ScFeLa2O6 (P4/mmm, no. 123), 3 GPa; PET-OMat-S (machine-learned potential); mean atomic volume 12.5 A^3/atom
YLa (R3m, no. 160), -1.5% (0001) biaxial strain; PET-OMAD-S (machine-learned potential); mean atomic volume 32.1 A^3/atom
ordered InP0.25As0.25Sb0.5 (Ama2, no. 40); SevenNet-0 (machine-learned potential); mean atomic volume 32.1 A^3/atom
Sr (Im-3m, no. 229); DFT-r2SCAN; mean atomic volume 55.8 A^3/atom; vs measured: Sr (Fm-3m): volume = 56.32 Å³/atom (diffraction)
VNbSm2O8 (I-4, no. 82); SevenNet-0 (machine-learned potential); mean atomic volume 13.2 A^3/atom
Pb2ZrTiO6 (Pmm2), -1% biaxial strain in the (100) plane; DFT (LDA); mean atomic volume 13.0 A^3/atom
AlIn2P3 (P3m1, no. 156); MACE-MPA-0 (machine-learned potential); mean atomic volume 24.5 A^3/atom
ordered SnSe0.5S0.5 (P4/mmm, no. 123); DFT-PBE; mean atomic volume 26.4 A^3/atom
VPtSi (F-43m); DFT-r2SCAN; mean atomic volume 16.3 A^3/atom
AgPt3 (Cmmm, no. 65), uniaxially strained by -0.5% along [001]; EAM (force field); mean atomic volume 15.0 A^3/atom; vs measured: unstrained AgPt3 (Pm-3m): volume = 14.83 Å³/atom (diffraction)
H2Mg2SiO5 (Imm2, no. 44), +2% (001) biaxial strain; DFT-r2SCAN; mean atomic volume 11.7 A^3/atom
Ni3Pt2Co4Fe5 (P4mm, no. 99); DFT-PBE; mean atomic volume 12.1 A^3/atom
ordered Hf0.5Zr0.5Se2 (R-3m, no. 166), 6 GPa; DFT-r2SCAN; mean atomic volume 20.7 A^3/atom
Al2GaBN4 (P3m1, no. 156), 3 GPa; DFT-PBEsol; mean atomic volume 9.5 A^3/atom
Sn2PbBaO6 (P4/mmm, no. 123); DFT-PBEsol; mean atomic volume 13.8 A^3/atom
Ge3Si5 (Amm2), +4.5% biaxial strain in the (001) plane; DFT (LDA); mean atomic volume 21.4 A^3/atom
ScAlN2 (P4/mmm), -1.6% biaxial strain in the (110) plane; DFT-PBE; mean atomic volume 10.0 A^3/atom
15R-SiC (R3m, no. 160), +2.4% (0001) biaxial strain; revTPSS; mean atomic volume 10.8 A^3/atom; vs measured: unstrained SiC (P3m1): volume = 10.33 Å³/atom (diffraction)
ZrTiO4 (Cmmm), -0.8% biaxial strain in the (100) plane; PET-OMAD-S (machine-learned potential); mean atomic volume 11.4 A^3/atom
NbYO4 (P-4m2, no. 115), 20 GPa; SCAN; mean atomic volume 10.6 A^3/atom; vs measured: NbYO4 (C2/c) at ambient pressure: volume = 12.36 Å³/atom (diffraction)
TaHfS2Se2 (P3m1); PBE+D3(BJ); mean atomic volume 21.3 A^3/atom
γ-Si3N4 (Fd-3m, no. 227), 4.5 GPa; PET-MAD-S 1.6 (machine-learned potential); mean atomic volume 8.1 A^3/atom; vs measured: Si3N4 (P63/m) at ambient pressure: volume = 10.39 Å³/atom (200 K, diffraction)
VNbS5 (Pmn2_1, no. 31); PBE+U; mean atomic volume 29.1 A^3/atom
ordered MoSe0.25S1.75 (Cm, no. 8); PBE+D3(BJ); mean atomic volume 17.6 A^3/atom